Calculated properties

A 2D form of tetragonal Se2Si (P-4m2, no. 115) (1 ML) was studied in rVV10, where its cleavage energy Ecl equals 0.33 J/m².

A S dopant on a Se site (site 1 of 3) in trigonal Cd5HgSe3Te3 (P3m1, no. 156) (1 out of 9) was studied in PBEsol, where its energy of substitution equals 0.00 eV.

A Cl dopant on a S site (next to 4 Mg) in trigonal Cd3Mg3S2Se4 (P3m1, no. 156) (1 out of 8) was studied in GAM (remark: doubtful: the moment doesn't fit the electron count, so bands are partly filled on this k-mesh), where its total spin magnetic moment of the cell equals 0.548 μ_B and its maximum spin magnetic moment on a single atom equals 0.014 μ_B.

A Mg dopant on a Zn site in orthorhombic Ag3Sr2Zn (Fmmm, no. 69) (1 out of 6) was studied in PBEsol, where its average DOS within approximately ±0.4 eV of the Fermi level equals 0.512 states/eV per atom.

The (100) surface of marcasite-type NiSe2 (Pnnm) (4.8 Å film) was studied in HSE06 (remark: doubtful: it includes the strain energy of another functional's geometry), where its surface energy σ equals 0.66 J/m².

AgGaSTe (I212121) was studied in AM05, where its formation energy per atom equals -0.31 eV/atom.

A neutral Sb monovacancy in orthorhombic BiCs4Cu2Sb (Amm2, no. 38) (pure-element reservoirs, 32-atom supercell) was studied in HSE06 (remark: doubtful: it includes the strain energy of another functional's geometry), where its E_f equals 3.37 eV.

A Nb dopant on a Ca site in tetragonal CaCuO2 (P4/mmm, no. 123) (1 out of 8) was studied in r²SCAN, where its average DOS within approximately ±0.4 eV of the Fermi level equals 0.195 states/eV per atom.

Within optB88-vdW, Pd substituting for Au in Ba2AuSn3 (Fmmm) (1 in 4) is found to have an average DOS within approximately ±0.4 eV of the Fermi level of 0.444 states/eV per atom.

Within r²SCAN, a neutral interstitial B atom in tetragonal Pd14ScZn (P4/mmm, no. 123) (32 atoms per supercell) is found to have an average DOS within approximately ±0.4 eV of the Fermi level of 0.884 states/eV per atom.

Within HSE06, the (10-11) surface of ZrBr2 (R-3) (14.5 Å film) (remark: doubtful: it includes the strain energy of another functional's geometry) is found to have a surface energy σ of -0.17 J/m².

A neutral Se interstitial in rhombohedral Cr3GaSe8Ti (R3m, no. 160) (26 atoms per supercell) was studied in LDA (remark: doubtful: the moment doesn't fit the electron count, so bands are partly filled on this k-mesh), where its total spin magnetic moment of the cell equals 17.76 μ_B and its maximum spin magnetic moment on a single atom equals 3.262 μ_B.

Within PBEsol, tetragonal Mg2ScZn (P4mm, no. 99) is found to have an average DOS within approximately ±0.4 eV of the Fermi level of 0.689 states/eV per atom.

A 2D form of trigonal HfMo2O8 (P-3m1, no. 164) (1 ML) was studied in rev-vdW-DF2, where its ionisation energy equals 8.99 eV.

monoclinic Al2InP3 (Cc, no. 9) was studied in PET-OMAD-S (machine-learned potential), where its isotropic shear modulus μ (Hill approximation) equals 36.69 GPa, its isotropic Young's modulus in the Voigt–Reuss–Hill (VRH) scheme equals 94.88 GPa, its Poisson's ratio (Hill) equals 0.293, its Vickers hardness HV from an empirical formula equals 5.540 GPa, its aggregate compressional wave velocity VP equals 6.160 km s⁻¹ and its polycrystalline transverse sound velocity equals 3.333 km s⁻¹.

Si substituting for Ge in TiVGe (P4/nmm) (1 in 8) was studied in HSE06, where its average DOS within approximately ±0.4 eV of the Fermi level equals 0.413 states/eV per atom.

Within BLYP, rhombohedral BaCl4Sr (R-3m, no. 166) is found to have a direction-averaged hole mass mh (harmonic mean) of 1.285 m₀.

the rhombohedral MgNiO3 (0001) surface (R-3, no. 148) (film 9.0 angstroms in thickness) was studied in r2SCAN+rVV10, where its ionisation energy equals 8.10 eV.

Within HISS, rhombohedral AlBa2Pt2 (R-3m, no. 166) is found to have a calculated electronic band gap of 0.00 eV.

monoclinic Ga2PdY2 (C2/m, no. 12) was studied in HSE06, where its average DOS within approximately ±0.4 eV of the Fermi level equals 0.528 states/eV per atom.

Within HSE12s, the tetragonal F2Ra2Te (100) surface (I4/mmm, no. 139) (film 8.9 angstroms in thickness) is found to have an ionisation energy of 2.54 eV.

Within PET-OMat-S+D3(BJ) (machine-learned potential), trigonal Al3Ga5S3Se5 (P3m1, no. 156) is found to have a bulk modulus B of 32 GPa.

orthorhombic Cu3NiRu2W2 (Fmmm, no. 69) was studied in HSE06, where its calculated electronic band gap equals 0.00 eV.

the tetragonal Ru2Y3Zn (110) surface (P4/mmm, no. 123) (film 9.6 angstroms in thickness) was studied in PET-MAD-S 1.6 (machine-learned potential), where its surface energy σ equals 1.49 J/m².

orthorhombic CdSSe2TeZn3 (Ima2, no. 46) was studied in r2SCAN+rVV10 (remark: doubtful: it includes the strain energy of another functional's geometry), where its ΔH_mix relative to Cd4SSe2Te (Amm2) and Zn4SSe2Te (Amm2) equals 13.88 meV per atom.

the rhombohedral AlP3 (10-11) surface (R-3m, no. 166) (film 10.2 angstroms in thickness) was studied in PBEsol, where its electron affinity equals 4.06 eV.

Within BEEF-vdW, CaRh2Al2 (P4/mbm) is found to have an average DOS within approximately ±0.2 eV of the Fermi level of 0.323 states/eV per atom.

orthorhombic Cu2MgS2Se2Si (Fmm2, no. 42) was studied in r²SCAN, where its a equals 7.813 angstrom, its lattice parameter b equals 7.833 angstrom and its c-axis length equals 10.54 angstrom.

A B dopant on a Cu site (site 1 of 2) in kesterite Cu2GeS4Zn (1 out of 8) was studied in PBEsol, where its calculated max. energy gap near EF equals 0.450 eV and its calculated occupied-unoccupied gap equals 0.450 eV. In experiments on undoped Cu2GeS4Zn (I-4), the band gap is 2.25 eV (single crystal, spectroscopic ellipsometry at room temperature).

ZrTi2Pt9 (P-3m1) was studied in MACE-MPA-0 (machine-learned potential), where its formation energy per atom equals -0.90 eV/atom.

A vanadium dopant on a Te site in monoclinic O2Te (C2/c, no. 15) (1 out of 8) was studied in rVV10, where its total spin magnetic moment of the cell equals 1 μ_B and its maximum spin magnetic moment on a single atom equals 0.743 μ_B.

Within r²SCAN, a Si dopant on a Nb site in anti-NiAs-type NNb (1 out of 18) is found to have an average DOS within approximately ±0.4 eV of the Fermi level of 0.235 states/eV per atom.